Computed values

Ag6Cu6Sn3Sb (Pmm2) / DFT-PBEsol / largest Ag–ligand distance in the first coordination shell: 3.071 angstrom
defect chalcopyrite HgGa₂Se₄ (#82) / PBE+D3(BJ) / formation enthalpy: -0.5 eV/atom
2H-AlN / rev-vdW-DF2 / atomic volume: 11 Å³/atom; vs measured: volume = 10.43 Å³/atom (diffraction)
ordered Ti₀.₂₅Zr₀.₇₅O₂ (#25) / SevenNet-l3i5 (machine-learned potential) / formation enthalpy: -3.2 eV/atom
CsNaPb2Cl6 (P4/mmm) / DFT-PBEsol (remark: doubtful) / average electronic part of the relative permittivity: 4.126 / n_avg (long-wavelength limit, mean over directions): 2.031
InGa₂P₂Bi (#156) / DFT (LDA) / density of states within about 0.2 eV of the Fermi energy: 0.074 states/eV per atom
Th2Ag (I4/mcm), on the lattice of Th2Cu / DFT-PBEsol (remark: without LO-TO splitting) / maximum zone-center phonon frequency (no LO-TO splitting): 185 1/cm
MnRh2NiAl4 (Cmmm) / RPBE / magnetic moment per atom: 0.1 μB/atom
Cd₄SSe₂Te (#25) / DFT-PBEsol / lattice constant a: 4.342 angstrom / length of lattice vector b: 4.344 angstrom / c-axis lattice parameter: 12.18 angstrom / crystallographic density D_x: 5.544 g/cm³ / average nearest-neighbor distance: 2.627 angstrom / shortest Se–neighbor distance in the first coordination shell: 2.638 angstrom
Gd₂CoIn₈ (#123) / PBE+U / lattice constant a: 4.626 angstrom / c-axis lattice parameter: 12.27 angstrom
ilmenite-type MnGeO3 (R-3), +2.4% biaxial strain in the (0001) plane / r²SCAN+rVV10 / largest single-site spin moment (m_max): 4.509 μ_B; vs measured: unstrained MnGeO3 (R-3): ordered moment = 4.6 μB (for Mn, 4.2 K, time-of-flight neutron powder diffraction)
α-Ti (#194), (0001)-plane biaxial strain: +1.6% / DFT-PBE / lowest zone-center optical phonon frequency (negative if imaginary): 130.5 1/cm
SnO₂ (#5), (001)-plane biaxial strain: -1% / PBE0@PBE / calculated minimum vertical band gap: 4.802 eV; vs measured: unstrained SnO2 (P42/mnm): band gap = 3.54 eV
NbFe₆Si₆ (#191), keeping the NbFe₆Ge₆ lattice / vdW-DF-cx / density of states within about 0.4 eV of the Fermi energy: 0.903 states/eV per atom / degree of spin polarisation around E_F: -41.02 % / largest single-site spin moment (m_max): 1.314 μ_B
Ga₄TeSe₂S (#160) / PBE+D3(BJ) / lowest zone-center optical phonon frequency (negative if imaginary): 20.70 1/cm
Y3ScO6 (Cm), on the lattice of Y3LuO6 / DFT-PBE / average nearest-neighbor distance: 2.201 angstrom / mean distance d_avg of the 7 nearest atoms from the Sc site: 2.365 angstrom